| crystal | symmetry | system | functional | remark | result | experimental value |
|---|---|---|---|---|---|---|
| Li$_4$GeO$_4$ (lithium orthogermanate) | Cmcm, no. 63 | - | r²SCAN+D3(BJ) | doubtful: it includes the strain energy of another functional's geometry | energy of formation -2.22 eV/atom | - |
| AgTe$_3$ | Im$\bar{3}$m, no. 229 | uniaxial strain ε = +1.5% along [111] | PBE | - | energy relative to the unstrained cell 0.799 meV/atom; uniaxial stress, positive in tension 0.579 GPa | - |
| Si$_5$GeSb$_8$ | Pm, no. 6 | uniaxial strain ε = +3% along [100] | PBEsol | - | energy relative to the unstrained cell 3.115 meV/atom; uniaxial stress, positive in tension 0.995 GPa | - |
| cubic perovskite barium titanate | - | - | WC | - | volume 12.6 Å³/atom | volume = 12.87 Å³/atom (diffraction) |